DFT results

orthorhombic tin silicide Sn$_{3}$Si$_{5}$ (Cmm2) was studied in GFN1-xTB (tight binding), where its mean atomic volume equals 25 Å^3/atom.
hexagonal Hg$_{6}$PBi (P$\bar{6}$m2) was studied in PBE+D3(BJ), where its mean atomic volume equals 24 Å^3/atom.
Within DFT-PBEsol, Ag (Fm-3m) (at 4.5 GPa) is found to have a mean atomic volume of 16 Å^3/atom. Experimentally, Ag (Fm-3m) at ambient pressure has a volume of 17.05 Å³/atom (293 K, diffraction).
trigonal MgGeN$_{2}$ (magnesium germanium nitride) (P3m1) was studied in DFT-PBE, where its mean atomic volume equals 12 Å^3/atom.
CuSbSe2 (R3m) was studied in SevenNet-l3i5 (machine-learned potential), where its mean atomic volume equals 27 Å^3/atom.
Within DFT-PBEsol, rhombohedral intermetallic Ta$_{7}$Fe$_{6}$ (R$\bar{3}$m) (-0.8% biaxial strain in the (0001) plane) is found to have a mean atomic volume of 14 Å^3/atom.
trigonal LuScO$_{3}$ (lutetium scandate) (P3m1) was studied in DFT-PBEsol, where its mean atomic volume equals 12 Å^3/atom.
Within DFT-PBE, hexagonal WSe$_{3}$ (tungsten triselenide) (P6/mmm) is found to have a mean atomic volume of 33 Å^3/atom.
monoclinic intermetallic NbVW$_{2}$ (P2/m) was studied in DFT-PBE, where its mean atomic volume equals 16 Å^3/atom.
Within DFT (LDA), rhombohedral NaFeO$_{2}$ (sodium ferrite) (R$\bar{3}$m) (+0.8% uniaxial strain along [0001]) is found to have a mean atomic volume of 9 Å^3/atom. As measured, unstrained NaFeO2 (Pna21) has a volume of 13.60 Å³/atom (diffraction).
Within AM05, BaPbO3 (Imma) is found to have a mean atomic volume of 16 Å^3/atom. As measured, it has a volume of 15.44 Å³/atom (diffraction).
Within PET-MAD-S 1.6 (machine-learned potential), orthorhombic GeTeO$_{4}$ (Cmmm) (at 15 GPa) is found to have a mean atomic volume of 11 Å^3/atom.
tetragonal rubidium lithium bismuth chloride Rb$_{2}$LiBiCl$_{6}$ (P4/mmm) was studied in DFT-PBE, where its mean atomic volume equals 32 Å^3/atom.
Cu3TaAs2I2 (Cmm2) (+0.75% biaxial strain in the (010) plane) was studied in PET-MAD-S 1.6 (machine-learned potential), where its mean atomic volume equals 26 Å^3/atom.
Within DFT-PBEsol, TiTaN2 (P3m1) (+2.4% biaxial strain in the (0001) plane) is found to have a mean atomic volume of 13 Å^3/atom.
Within DFT-PBE, hexagonal CdS (cadmium sulfide) (P6$_{3}$mc) is found to have a mean atomic volume of 26 Å^3/atom. When CdS (F-43m) is measured, the volume is 24.81 Å³/atom (diffraction).
Within DFT-PBE, γ-titanium aluminide (at 1.5 GPa) is found to have a mean atomic volume of 16 Å^3/atom.
Within DFT (r2SCAN), rhombohedral In$_{3}$Al$_{4}$NAs$_{6}$ (R3m) is found to have a mean atomic volume of 23 Å^3/atom.
MgHgO2 (P3m1) was studied in DFT-PBEsol, where its mean atomic volume equals 14 Å^3/atom.
monoclinic GeSi$_{3}$O$_{8}$ (C2) (-2.4% uniaxial strain along [100]) was studied in rigid-ion Morse (force field), where its mean atomic volume equals 14 Å^3/atom.
Within DFT-PBE, GaVO4 (Cmmm) is found to have a mean atomic volume of 10 Å^3/atom.
tetragonal Hf$_{2}$TiCN$_{2}$ (I4mm) (-1% biaxial strain in the (001) plane) was studied in MACE-MPA-0 (machine-learned potential), where its mean atomic volume equals 11 Å^3/atom.
monoclinic FePdOSe (Pm) was studied in DFT (LDA), where its mean atomic volume equals 13 Å^3/atom.
In3Ga2Sb5 (R3m) was studied in DFT-PBEsol, where its mean atomic volume equals 32 Å^3/atom.